Calculated properties

Fe6OF11 (Amm2) by PBE+U -> total magnetic moment per atom 0.06 μB per atom
MnNi3Ga2 (P-3m1), spins parallel by OFR2 -> total magnetic moment per atom 0.65 μB per atom
Li$_{2}$MnCl$_{4}$ (I$\bar{4}$2m), under biaxial strain of +2.4% in the (001) plane by PBEsol+SOC -> total magnetic moment per atom 0.71 μB per atom
H$_{4}$MnSb$_{3}$NS$_{6}$ (R3), same cell size and shape as H$_{4}$MnAs$_{3}$NS$_{6}$ by HSE06 hybrid DFT -> total magnetic moment per atom 0.33 μB per atom
RuFe$_{2}$ZnC (P4/mmm), uniaxially strained by +3.6% along [001] by WC -> total magnetic moment per atom 0.78 μB per atom
NpCuSbO (P4/nmm), +5.4% [110]/[001] shear strain by MVS -> total magnetic moment per atom 0.80 μB per atom
U3ReO12 (Im-3m), +2.25% biaxial strain in the (110) plane by TM -> total magnetic moment per atom 0.06 μB per atom
Y$_{6}$IrS$_{12}$ (R$\bar{3}$) by DFT (PBEsol) -> total magnetic moment per atom 0.04 μB per atom
Mn$_{6}$Si$_{3}$Ge (R3m) by SOGGA -> total magnetic moment per atom 0.59 μB per atom
LiFeBr2I2 (C2), +1.5% biaxial strain in the (001) plane, other dimensions held by DFT (PBEsol) -> total magnetic moment per atom 0.00 μB per atom
Mg2V3O8 (C2/m), +3% biaxial strain in the (001) plane by WC -> total magnetic moment per atom 0.08 μB per atom
CoFe$_{5}$ (Amm2) by r2SCAN meta-GGA (remark: doubtful: it relaxed to a cell whose proportions differ from the given one's by over 8%) -> total magnetic moment per atom 2.62 μB per atom
Sc$_{3}$RuCo$_{2}$Ga$_{3}$ (P$\bar{6}$2m) by DFT (PBEsol) (remark: doubtful) -> total magnetic moment per atom 0.06 μB per atom
UPSe (P4/nmm), uniaxially strained by +1.6% along [001] by rMS-RPBEl -> total magnetic moment per atom 0.74 μB per atom [measured: unstrained UPSe (I4/mmm): saturation moment per atom 0.3433 μB (5 K, spontaneous moment from easy-axis magnetisation)]
Co$_{2}$Pt (P$\bar{3}$m1) by r2SCAN meta-GGA -> total magnetic moment per atom 1.37 μB per atom
L12 Fe$_{3}$Ga, uniaxially strained by -2.25% along [111] by r2SCAN+SOC -> total magnetic moment per atom 1.79 μB per atom